Computed values

Cs4Ge(P2Se6)2 (Pca2_1, No. 29), r2SCAN+rVV10 optimized structure / G0W0 from r²SCAN / calculated band-gap energy 2.72 eV [lab value: Cs4Ge(P2Se6)2 (orthorhombic): band gap = 2.0 eV]
dolerophanite (Cu2O(SO4)) / MACE-MPA-0 (a learned potential that was trained on PBE), at its own relaxed structure and not DFT's / volume per atom 12.5 Å^3/atom [lab value: volume = 11.94 Å³/atom (diffraction)]
orthorhombic perovskite TmFeO3 / HSE06 / volume per atom 10.9 Å^3/atom [lab value: volume = 11.10 Å³/atom (diffraction)]
beta-FeSO4 / HSE06+D3 (remark: D3 may have made this false) / a-axis length 8.698 angstrom / cell parameter along the b axis 6.741 angstrom / lattice constant c 4.773 angstrom [lab value: a = 8.704, b = 6.801, c = 4.787 Å (293 K, diffraction, on the paper's own axes)]